Computed values

| formula | symmetry | system | method | remark | result | expt. |
|---|---|---|---|---|---|---|
| ZnCd3Te4 | P3m1, no. 156 | - | r2SCAN+D3(BJ)-ATM | without LO-TO splitting | highest-frequency Γ mode without LO–TO splitting 183 1/cm | - |
| LiTaIrAl | F-43m, no. 216 | under 4 GPa | PBEsol | - | average volume per atom 14 Å^3/atom | - |
| MnCd3Se4 | P-42m, no. 111 | - | r²SCAN | - | ΔHf -0.8 eV per atom | - |
| MgHfSe3 | R-3, no. 148 | - | PBEsol | - | incompressibility 65 GPa | - |
| Al4GaAs5 | Imm2 | - | r²SCAN | without LO-TO splitting | highest-frequency Γ mode without LO–TO splitting 370 1/cm | - |
| dicalcium cuprate | Immm, no. 71 | biaxially strained by +2% in the (100) plane, cell otherwise fixed | PBEsol+DMFT | - | theoretical energy band gap 1.4 eV | unstrained Ca2CuO3 (Immm): band gap = 1.7 eV (electron spectroscopy) |
| Ca2Cu4Te3Se | Cm | at 1.5 GPa | r²SCAN | - | average volume per atom 22 Å^3/atom | - |
| Ge7C | Pmm2, no. 25 | - | LDA | - | average DOS within approximately ±0.2 eV of the Fermi level 0.067 states/eV per atom | - |
| In3NAs2 | P3m1, no. 156 | -1.5% uniaxial deformation along [0001] | PBEsol | - | average strain perpendicular to the loading direction 0.476 % | - |
| MgTiRhTl | F-43m | - | MS1 | - | effective mass of electrons 1.26 m_e | - |
| SrMg3S4 | P4/mmm | - | revTPSS | - | theoretical energy band gap 2.5 eV | - |
| Fe2Co3Ge | P-3m1 | - | vdW-DF-cx | - | total magnetic moment per atom 1.6 μB/atom | - |